First-principles data

1. HfSn2(11-20) surface (P6222): r2SCAN work function φ 4.06 eV
2. CsRbTl2Te4 (I422): r²SCAN+rVV10 cell volume per atom 38.0 Å^3/atom
3. Cs2CaLu4Te8 (Pmma): r²SCAN+rVV10 crystallographic density D_x 6.37 g/cm^3, energy above the lowest-energy combination of other phases 19 meV/atom, cohesive energy of the solid 4.42 eV/atom
4. YHf2N3(01-12) surface (P-3m1): r2SCAN work function φ 1.77 eV
5. Ta4C3 (R3m): r2SCAN bulk modulus B_0 299 GPa
6. Sr6YPd17 (R3m): r2SCAN cell volume per atom 19.6 Å^3/atom
7. CoNb2O3 (P4/mmm): PBEsol bulk modulus B_0 249 GPa
8. K2PbSnIBrCl4 (P-1): r²SCAN+rVV10 modulus of rigidity (G) 7 GPa, modulus of elasticity 18 GPa
9. V2O5 (Pnnm), element: O: r²SCAN+U surface oxygen vacancy formation energy 1.93 eV
10. Cs7Ca2H11(001) surface (I4/mmm): r²SCAN+rVV10 surface energy γ 0.17 J/m²
11. CaCO3 (R3m): r2SCAN bulk modulus B_0 67 GPa [experimental value: CaCO3 (R-3c): bulk modulus 73.3 GPa (295 K, Voigt-Reuss-Hill average of measured elastic constants)]
12. Ba4Cu3O6(O2) (Cmcm): r²SCAN+U+rVV10 magnetization M 0.00 μB per atom
13. FeZr4Ru3Te4 (I-42m): r²SCAN+rVV10 modulus of rigidity (G) 71 GPa, modulus of elasticity 185 GPa
14. Rh5IrAs3 (Amm2): r2SCAN modulus of rigidity (G) 49 GPa, modulus of elasticity 136 GPa
15. Lu3Y3NiCuGe4(010) surface (P2/c): RPBE E_ad of N using RPBE -0.94 eV
16. Tl15Sr16AuBr32Cl16 (P2): r2SCAN heat of formation -1.93 eV/atom
17. K5Ba3Bi4Hf4O24 (P-43m): LDA magnetization M 0.00 μB per atom
18. CdZnIn4Se4S4 (Pm): r²SCAN+rVV10 crystallographic density D_x 5.08 g/cm^3, energy above the lowest-energy combination of other phases 27 meV/atom, cohesive energy of the solid 3.37 eV/atom
19. TiPt6Zn(113) surface (P4/mmm): r2SCAN work function φ 5.12 eV
20. MgZn2SnPN5(10-1) surface (P21): r²SCAN+rVV10 surface energy γ 1.75 J/m²
21. TiMn2Co4Sb3 (P3m1): r2SCAN modulus of rigidity (G) 81 GPa, modulus of elasticity 205 GPa
22. HfZr2Ge (P42/n), (201) surface: r2SCAN work function φ 3.54 eV
23. Sr15LaTa7TcO24N8 (P1): HSE06 calculated E_gap 2.14 eV
24. TlLa16Ir15O48(10-1) surface (P-1): r2SCAN (remark: may be polar) surface energy γ 1.37 J/m²
25. Na2Sn3O7 (P-1): HSE06 calculated E_gap 3.90 eV
26. IrTl (P4/mmm): r²SCAN+rVV10 heat of formation 0.56 eV/atom
27. Ag14Sb12O37 (P1): PET-MAD corrected by r²SCAN, by classical dynamics activation energy for Ag diffusion in the perfect crystal from MD with a DFT-corrected potential 0.12 eV, log Ag tracer diffusivity (or upper bound) in the defect-free crystal at 600 K -5.25 log₁₀ of cm²/s, log10 partial ionic conductivity of silver at 600 K with no defects introduced (DFT-corrected force-field MD, value or upper bound) -0.27 S/cm
28. CaY2Be2Si2O10 (P21/c): r2SCAN modulus of rigidity (G) 89 GPa, modulus of elasticity 221 GPa
29. CoNiAlSi2 (P3m1): r2SCAN modulus of rigidity (G) 102 GPa, modulus of elasticity 258 GPa
30. Cr9S14 (P6/m): r2SCAN modulus of rigidity (G) 23 GPa, modulus of elasticity 56 GPa
31. YAsTe (P4/nmm): r2SCAN cell volume per atom 25.2 Å^3/atom
32. Sc2Ir3Ga(151) surface (Cmmm): r2SCAN surface energy γ 2.03 J/m²